Calculated properties

Li7Pb2 [Cmmm], antimony replacing lead (SbPb) (next to 13 Li and 1 Pb), 1/8 substitution | PET-MAD-S 1.6 (machine-learned potential) | substitutional energy -1.3 eV
ordered Mg0.5Zn0.5O [I41/amd], neutral magnesium vacancy (VMg), 32-site supercell | optB88-vdW (remark: doubtful: the moment doesn't fit the electron count, so bands are partly filled on this k-mesh) | net magnetic moment of the simulation cell (spin only) 1 Bohr magnetons | largest atomic spin magnetic moment 0.143 Bohr magnetons
Ge3Si2C [Imm2], (100) surface, 9.1 Å film | revPBE (remark: doubtful: it includes the strain energy of another functional's geometry) | surface formation energy 0.9 J/m^2
magnesium alanate [P-3m1], nanosheet, 3-layer stack | PBEsol+D3(BJ) | electron affinity χ 3.2 eV
GeSiTi [Fdd2] | DFT (LDA) | lattice parameter along the a axis 4.847 angstrom | length of lattice vector b 8.556 angstrom | lattice parameter c 8.294 angstrom | calculated density 5.737 g/cc | avg. NN distance rNN 2.551 angstrom | shortest nearest-neighbor distance 2.549 angstrom
As2BaOTi2 [P4/mmm], neutral arsenic interstitial (As_{i}), 24-site supercell | DFT-PBE | electronic density of states near the Fermi level (within about 0.4 eV) 0.482 states/eV per atom
NbSi4W [I41/amd], (001) face, d_slab = 16.0 Å | DFT-r2SCAN (remark: doubtful: it includes the strain energy of another functional's geometry) | surface formation energy 2.2 J/m^2
Ge3Si3N8 [Pm], neutral Ge vacancy (site 1 of 3), 28-atom cell | DFT-PBEsol | theoretical maximum bandgap in the neighbourhood of the Fermi energy 2.316 eV | theoretical energy gap between occupied and unoccupied states 0.000 eV
Ga2InO6Sc [Cm] | DFT-PBEsol | average distance from In to its 4 nearest neighbors 2.043 angstrom | average distance from Sc to its 4 nearest neighbors 2.081 angstrom
PdSeTe [P3m1], (11-20) face, d_slab = 9.8 Å | DFT-PBEsol | electron work function 4.6 eV
HfSeTe [P-3m1], nanosheet, layer count 1 | DFT-PBE | electronic density of states near the Fermi level (within about 0.2 eV) 0.223 states/eV per atom
ordered GeSe0.5S0.5 [Pm] | HSE06@PBE | theoretical band gap 0.4 eV; vs experiment: GeSe0.5S0.5 (alloy, Pnma): band gap = 1.28 eV (optical absorption)
Al2LiNi [Fm-3m], (110) face, d_slab = 8.3 Å | DFT-PBEsol (remark: doubtful: it includes the strain energy of another functional's geometry) | surface formation energy 1.4 J/m^2
hafnium nitride [P63/mmc], (10-10) face, d_slab = 10.8 Å | DFT-PBEsol | avg. NN distance rNN 2.212 angstrom | film thickness measured between the outermost atomic centers 9.507 angstrom | shortest nearest-neighbor distance 2.167 angstrom
SnSiO4 [P-421m], (100) surface, 6.7 Å film | PBEsol+D3(BJ) | ionisation energy 7.7 eV
Si4Ge3Sn [R3m], neutral Sn interstitial, 32-atom cell | RPBE | theoretical energy gap between occupied and unoccupied states 0.000 eV
AlCu [R-3m] | EAM (force field) | V/N 13 Å³ per atom; vs experiment: AlCu (C2/m): volume = 14.03 Å³/atom (diffraction)
rock-salt thorium monosulfide, (110) face, d_slab = 10.0 Å | DFT-PBEsol | electronic density of states near the Fermi level (within about 0.2 eV) 0.932 states/eV per atom
WC-type NbN [P-6m2], (11-20) surface, 8.8 Å film | DFT-PBE | electron work function 4.1 eV; vs experiment: NbN (phase not stated): work function = 3.92 eV
N5Sc4Y [C2/m] | HSE03 | theoretical maximum bandgap in the neighbourhood of the Fermi energy 0.791 eV | theoretical energy gap between occupied and unoccupied states 0.791 eV
GeSb2Se4 [R3m], nanosheet, layer count 1 | r²SCAN+rVV10 (remark: doubtful) | ionisation energy 4.9 eV
AlC4SiZr6 [P-6m2] | DFT-PBE | electronic density of states near the Fermi level (within about 0.4 eV) 0.294 states/eV per atom
ordered Sn0.875Si0.125 [I-42m] | GFN1-xTB (tight binding) (remark: doubtful: this method may have relaxed the cell to another structure than the given one) | V/N 21 Å³ per atom
strontium titanate [P63/mmc], neutral strontium vacancy (VSr) (9-fold site), 30-atom supercell, elemental reference states | SevenNet-0 (machine-learned potential) | defect formation energy 7.9 eV
ordered Ge0.5Si0.5O2 [P21], (001) face, d_slab = 14.1 Å | HSE06@PBE | ionisation energy 9.5 eV
Al5GaN6 [P31m] | DFT-PBEsol (remark: without LO-TO splitting) | highest Γ-point phonon frequency 723 cm-1
Ge5Si9 [Imm2], phosphorus replacing silicon (PSi) (site 5 of 9), 11.1% P-doped | DFT-PBEsol | lattice parameter along the a axis 3.926 angstrom | length of lattice vector b 3.933 angstrom | lattice parameter c 37.59 angstrom | average distance from the impurity site to the 4 nearest atoms 2.332 angstrom | relative change in mean atomic volume -0.998 %
hcp lutetium, (0001) face, d_slab = 5.5 Å | PET-OMat-S (machine-learned potential) | surface formation energy 0.9 J/m^2
ordered CaSe0.75S0.25 [Pm-3m] | DFT-r2SCAN | V/N 25 Å³ per atom
strontium disilicide [P-3m1], (11-20) face, d_slab = 4.0 Å | DFT-PBEsol (remark: doubtful) | electronic density of states near the Fermi level (within about 0.2 eV) 0.389 states/eV per atom
arsenic triselenide [C2/m] | DFT-r2SCAN (remark: doubtful: it includes the strain energy of another functional's geometry) | formation energy -0.1 eV per atom; vs experiment: As2Se3 (phase not stated): formation enthalpy = -24.5 kcal/mol (298 K)
tin(IV) fluoride [I4/mmm], nanosheet, layer count 1 | HSE06@PBE | ionisation energy 12.6 eV